compound, symmetry, system, theory, remark, volume [Å³/atom], experiment
PdAgZnGa, F-43m, -, optB88-vdW, -, 15.9, -
rhombohedral Al4 C1 Cl6 O1, R3m, pressurized to 2 GPa, HSE06+D3, -, 23.9, -
tetragonal Ag8 Ta1, I4/mmm, pressurized to 2 GPa, MACE-MPA-0 (machine-learned potential), -, 17.8, -
triclinic O11 Sb4 Ta2, P-1, -, r2SCAN, -, 14.7, -
monoclinic As1 Ca1 P1 Rb2 Sr1, Pm, +1.5% [100] uniaxial strain, PBEsol, -, 35.4, -
monoclinic C1 Cl3 F3 Sn1, C2/m, -, PET-MAD-S 1.6+D3(BJ) (machine-learned potential), -, 23.2, -
C16H22Br6F2N2Pb, P-1, -, r2SCAN+D3(BJ), -, 12.4, -
monoclinic Co1 Ni2 Pd1 Si4, Pm, -, GFN1-xTB (tight binding), -, 13.8, -
tetragonal Fe1 Ni1 Pd2, P4/mmm, ε_biax = +2% in the (001) plane, r2SCAN, -, 13.4, -
monoclinic Ag1 Ga1 O8 Se2, C2/m, +3.6% [001] uniaxial strain, PBEsol, -, 13.9, -
CsRbMgPb, Ama2, -, PET-MAD-S 1.6 (machine-learned potential), -, 48.4, -
monoclinic As1 Se2, C2, -, rev-vdW-DF2, doubtful: it relaxed to a cell whose proportions differ from the given one's by over 8%, 25.0, -
monoclinic Al1 P1 Rb1, C2/m, -1.6% [010] uniaxial strain, r2SCAN, -, 25.7, -
BiTeSe3, P21/m, at 0.5 GPa, BEEF-vdW, -, 32.9, -
Pb4Zn2S3Se3, C2/m, -, PBEsol, -, 23.9, -
monoclinic Ag5 Ni3, P2/m, -, N12, -, 14.5, -
monoclinic Cd4 Hg1 Se5 Te1 Zn1, Cm, +3% [001] uniaxial strain, r2SCAN, -, 29.1, -
rhombohedral Au2 Ga2 La1 Mg2, R-3m, -, SCAN+rVV10, -, 20.6, -
cubic Ni1 V1, Pm-3m, -, rev-vdW-DF2, -, 12.1, -
Ni13CoIr2, P4/mmm, -, PBEsol, -, 11.0, -
orthorhombic Ca1 Cu2 O3, Pmmn, -1.5% [100] uniaxial strain, HSE06, -, 12.3, -
CaCdNb4O12, C2/m, -0.5% uniaxial strain along [010], PBEsol, -, 12.8, -
trigonal Al6 As1 N2 P3, P3m1, ε_biax = -1% in the (0001) plane, SCAN+rVV10, -, 16.8, -
orthorhombic Ag2 Au9 Cu1, Cmmm, -, r2SCAN, -, 17.0, -
tetragonal Ba5 Bi2 O1 Se1, P4/mmm, -, PBEsol, -, 36.6, -
Au2CoSn, Fm-3m, -, optPBE-vdW, not the ground state, 18.2, -
cubic Nb1 S3 Sr1, Pm-3m, -, LDA+SOC, -, 21.8, -
rock-salt SnS, Fm-3m, -, LC-ωPBE, -, 23.6, volume = 24.39 Å³/atom (diffraction)
hexagonal Mo1 Ni7, P-6m2, -, MS-B86bl, -, 11.0, -
ilmenite-type LiNbO3, -, +1.5% [1-100] uniaxial strain, PET-OMat-S (machine-learned potential), -, 11.7, unstrained LiNbO3 (R-3): volume = 11.26 Å³/atom (diffraction)
RbPbRhF6, F-43m, at 4 GPa, LDA, -, 12.9, -
rhombohedral Cd3 Hg2 S4 Te1, R3m, ε_biax = +2.25% in the (10-10) plane, PBEsol, -, 27.2, -